At the r²SCAN level, Ga2O (P-3m1) shows a volume of 14.1 Å³/atom.

At the r2SCAN+rVV10 level, Zn3TeSe2O4 (P1) shows a volume of 17.6 Å³/atom.

At the r²SCAN level, V4Lu4GeSi3 (Amm2, no. 38) shows a volume of 17.9 Å³/atom.

According to r2SCAN+rVV10, AlSi5B23 (Cm) has a volume of 9.7 Å³/atom.

At the r²SCAN level, AlGa2Ho4Si2 (C2/m, no. 12) shows a volume of 21.4 Å³/atom.

According to r²SCAN, RhPbO3 (Fd-3m, no. 227) has a volume of 13.1 Å³/atom.

According to r²SCAN, Co3YSi (I-4m2, no. 119) has a volume of 14.7 Å³/atom.

At the r²SCAN level, NaSr2Al5P (Imm2) (no spin) shows a volume of 23.7 Å³/atom.

According to r²SCAN, PtHfIrO6 (Pmn21) has a volume of 11.3 Å³/atom.

According to r²SCAN, Mn4Ti4N (R-3m, no. 166) has a volume of 13.5 Å³/atom.

According to r2SCAN+rVV10, MnY2Te4 (Fd-3m, no. 227) has a volume of 34.0 Å³/atom.

According to r²SCAN, Th2SbN (P4/nmm, no. 129) has a volume of 24.8 Å³/atom.

At the r2SCAN+rVV10 level, RuO(NO3)2 (C2/m) shows a volume of 12.8 Å³/atom.

According to r²SCAN, W2Mn2O9 (Pmmn, no. 59) has a volume of 13.9 Å³/atom.

According to r2SCAN+U, NdFeO3 (R-3c) has a volume of 11.8 Å³/atom. Experiment gives NdFeO3 (Pnma) a volume of 11.82 Å³/atom (293 K, diffraction).

According to r²SCAN, TlVH (I4/mmm, no. 139) has a volume of 15.6 Å³/atom.

At the r²SCAN level, Cu3HfO5 (P21/c) shows a volume of 11.0 Å³/atom.

At the r²SCAN level, Cr3CsSe4 (P6/mmm, no. 191) shows a volume of 30.3 Å³/atom.

According to r²SCAN, IrPt2O6 (P21/c, no. 14) has a volume of 10.7 Å³/atom.

At the r2SCAN+U level, Rh3Al2FeO9 (P63/mmc, no. 194) shows a volume of 10.2 Å³/atom.

According to r²SCAN, Sb2SiS6 (Fdd2, no. 43) has a volume of 28.3 Å³/atom.

According to r2SCAN+U, Ga2Ni2O5 (P2, no. 3) has a volume of 9.9 Å³/atom.

According to r²SCAN, Ge3N4 (Cmcm, no. 63) has a volume of 9.3 Å³/atom.

At the r²SCAN level, TiCaSe2 (P-1, no. 2) shows a volume of 23.5 Å³/atom.